Computed values

| formula | symmetry | system | theory | remark | result | experiment |
|---|---|---|---|---|---|---|
| Ca2Bi2O7 | C2/m | - | WC | - | theoretical smallest direct gap 1.138 eV | - |
| BaTi2TlO6 | Cm | - | r²SCAN | - | density of states within about 0.2 eV of the Fermi level 0.446 states/eV per atom | - |
| SbBr3 (antimony(III) bromide) | P-31m | - | r2SCAN+rVV10 | - | volume 33 Å³ per atom | SbBr3 (P212121): volume = 34.39 Å³/atom (diffraction) |
| BaZrP2 | R-3m | - | GGA-PBEsol | - | bulk modulus 77 GPa | - |
| Ta2Ni3PdAu2 | Ibam | Ibam site ordering, fraction of unlike pairs = 25% | r²SCAN | - | volume 14 Å³ per atom | - |
| MnCo3 | P63/mmc | - | PET-OMat-S (machine-learned potential) | - | elastic constant C44 116.0 GPa; Poisson's ratio (Hill average) 0.113; longitudinal speed of sound in a polycrystal 5.843 km/s; transverse speed of sound in a polycrystal 3.858 km/s; elastic Debye temperature 578.5 K | - |
| KAg2PCl6 | R3 | +1% biaxial strain in the (0001) plane | HSE | - | theoretical smallest direct gap 3.926 eV; energy relative to the unstrained cell 0.111 meV/atom; mean in-plane stress, positive in tension 0.081 GPa | - |
| Au2CuSn4 | C2/m | at p = 2 GPa | GGA-PBEsol | - | volume 22 Å³ per atom | - |
| PbCd4Se5 | R3m | - | GGA-PBEsol | - | volume 30 Å³ per atom | - |
| Ca2Li2STeF2 | P4mm | - | DFT-LDA | - | volume 17 Å³ per atom | - |
| PbB2ZrO6 | R-3 | at p = 12 GPa | DFT-LDA | - | volume 11 Å³ per atom | - |
| Hg5Mg2Te7 | R-3m | - | GGA-PBEsol | - | volume 27 Å³ per atom | - |
| NbFe6Ge4Si2 | P6/mmm | - | HSE | - | theoretical band gap 0.0 eV | - |
| In7GaP2As6 | Pmm2 | (001) biaxial strain, ε = -1% | r²SCAN | - | theoretical band gap 0.3 eV | - |
| CuCoGe | P-62m | - | GGA-PBEsol | - | density 8.887 g/cm³; mean distance to the nearest neighbour 2.359 Å; lattice constant a 6.283 Å; lattice constant c 3.199 Å; mean distance from the Cu site to its 11 nearest neighbours 2.603 Å | - |
| MgZrHg | P4/nmm | - | PET-MAD-S 1.6 (machine-learned potential) | doubtful: it relaxed to a cell whose proportions differ from the given one's by over 8% | shear modulus (Hill average) 23.24 GPa; Young's modulus (Hill average) 62.60 GPa; elastic constant C11 92.68 GPa; elastic constant C12 51.32 GPa; elastic constant C13 65.08 GPa; elastic constant C33 69.18 GPa | - |
| ZrOs2Sn | Fm-3m | - | r²SCAN | - | theoretical smallest direct gap 0.668 eV | - |
| ZrSc2Pt3Hg3 | Amm2 | - | r²SCAN | - | formation energy -0.7 eV per atom | - |
| Cs2LaRuO6 | Fm-3m | - | SCAN | - | volume 16 Å³ per atom | - |
| Ge2SeTe | - | nanosheet | HSE | - | electron effective mass 0.10 electron masses | - |
| C7H9NO2S | P1 | (100) biaxial strain, ε = +1.5% | revM11 | - | theoretical band gap 10.5 eV | - |
| In3AlP3As | P3m1 | -0.75% biaxial strain in the (0001) plane | GGA-PBEsol | - | electron effective mass 0.07 electron masses | - |
| SrPbSCl2 | P2/m | in the SrCaSCl2 lattice | r2SCAN+rVV10 | doubtful | hole mass (harmonic mean over directions) 1.638 m_e | - |
| Hg2SnSiP4 | I-4 | - | r²SCAN | - | electron effective mass 0.07 electron masses | - |